First-principles data

## NaSnN (sodium tin nitride) (P6_3mc)
rev-vdW-DF2 results
magnetic moment: 0.00 μB/atom

## NiFeAlO4 (Imma)
r²SCAN+U results
maximum on-site magnetic moment: 4.02 μ_B
spontaneous magnetization: 1.17 T
magnetic energy difference ΔE = E_other − EFM (lowest-energy other order): 2 meV per magnetic atom
observed: NiFeAlO4 (spinel, Fd-3m): saturation magnetisation 0.09 T

## LiSrN (lithium strontium nitride) (P4_2/mmc)
HSE06 with spin-orbit coupling results
HSE06+SOC band gap indirectness (E_dir − Eg): 0.59 eV

## Na2SeO4 (Fd-3m)
r2SCAN meta-GGA results
atomic volume: 12.3 Å³/atom
observed: Na2SeO4 (Fddd): volume 13.94 Å³/atom (diffraction)